Simulation summary

[r2SCAN] Pd₈CuAuIn₆ (I4/mmm), uniaxial strain ∥ [100]: -1.5%: mean atomic volume = 16.8 Å³/atom
[PET-MAD-S 1.6 (machine-learned potential)] Pb₂HgSn₃S₆ (C2/m): mean atomic volume = 26.0 Å³/atom
[PET-MAD-S 1.6+D3(BJ) (machine-learned potential)] In₃Ga₅Se₅S₃ (P3m1), pressurized to 2 GPa: mean atomic volume = 23.7 Å³/atom
[PET-OMat-S (machine-learned potential)] FeCoNi₆B₄ (Amm2), pressurized to 8 GPa: mean atomic volume = 8.5 Å³/atom
[PBEsol] Zr2Co2Cu (C2/c): mean atomic volume = 14.9 Å³/atom
[PBEsol] CsK₂OCl (P4/mbm): mean atomic volume = 29.2 Å³/atom
[PBEsol] Mn₄SnSe₈ (R3̄m), spin-unpolarized: mean atomic volume = 21.3 Å³/atom
[HSE06] Li₆PO₅F (F4̄3m): mean atomic volume = 10.2 Å³/atom
[vdW-DF-C09] ZnHgSSe (P3m1): mean atomic volume = 23.8 Å³/atom
[PBEsol] gamma-TeO₂ (P2₁2₁2₁), uniaxial strain ∥ [001]: -2%: mean atomic volume = 14.8 Å³/atom [experiment: unstrained TeO2 (P212121): volume = 15.23 Å³/atom (diffraction)]
[r²SCAN+D3(BJ)] CdI2-type SiS₂: mean atomic volume = 18.0 Å³/atom [experiment: SiS2 (I-42d): volume = 21.34 Å³/atom (diffraction)]
[PBEsol+SOC] WGaI₆ (F4̄3m): mean atomic volume = 39.2 Å³/atom
[PBEsol] Nb2AgCo3 (R-3m): mean atomic volume = 13.4 Å³/atom
[PBEsol] CuCo₅ (Cmmm), biaxially strained by +0.75% in the (100) plane: mean atomic volume = 10.6 Å³/atom
[SevenNet-l3i5+D3(BJ) (machine-learned potential)] CdAl₂O₄ (P2₁/m): mean atomic volume = 10.4 Å³/atom
[LDA] MnH₂ (I4/mmm), pressurized to 10 GPa (remark: not the ground state): mean atomic volume = 4.9 Å³/atom
[SevenNet-l3i5 (machine-learned potential)] Zr₂TiCo₃Cu₆ (Cmmm): mean atomic volume = 13.4 Å³/atom
[r²SCAN+D3(BJ)-ATM] C₇H₃ClN₂O₂ (P1̄), pressurized to 4.5 GPa: mean atomic volume = 10.1 Å³/atom [experiment: C7H3ClN2O2 (P-1) at ambient pressure: volume = 12.91 Å³/atom (294 K, diffraction)]
[PET-OMat-S (machine-learned potential)] Ba3Sn2Ge2 (Immm): mean atomic volume = 35.2 Å³/atom
[r2SCAN] HfTaAg (P4/nmm): mean atomic volume = 18.8 Å³/atom
[PBEsol] CdSiP₂ chalcopyrite, biaxially strained by +0.75% in the (001) plane: mean atomic volume = 21.1 Å³/atom
[MACE-MPA-0 (machine-learned potential)] In₂SbAl₂P₅ (I4̄m2): mean atomic volume = 24.6 Å³/atom
[r2SCAN] RbKNaAgF6 (F-43m): mean atomic volume = 15.6 Å³/atom
[PBEsol] ZrMnRh₂ (P4/mmm): mean atomic volume = 15.2 Å³/atom
[r2SCAN] Mg₄Hg₂STe₅ (P3m1), pressurized to 2 GPa: mean atomic volume = 25.0 Å³/atom
[PET-OMat-S+D3(BJ) (machine-learned potential)] C₈H₁₀ (P2₁/c), pressurized to 4 GPa: mean atomic volume = 7.1 Å³/atom [experiment: C8H10 (P21/c) at ambient pressure: volume = 9.18 Å³/atom (160 K, diffraction)]
[PBEsol] TiMoTaC₃ (P3m1), uniaxial strain ∥ [0001]: -2%: mean atomic volume = 10.3 Å³/atom
[r2SCAN] V₁₂As₃P (Fm3̄): mean atomic volume = 12.8 Å³/atom
[GFN1-xTB (tight binding)] epsilon-CoSi, uniaxial strain ∥ [111]: -1%: mean atomic volume = 11.5 Å³/atom
[PBEsol] Sn₂Ge₂Si₃ (R3m): mean atomic volume = 24.6 Å³/atom
[r2SCAN] HfAu4Zn (F-43m): mean atomic volume = 18.8 Å³/atom
[HSE06] ZrHf2N (P4/nmm): mean atomic volume = 17.5 Å³/atom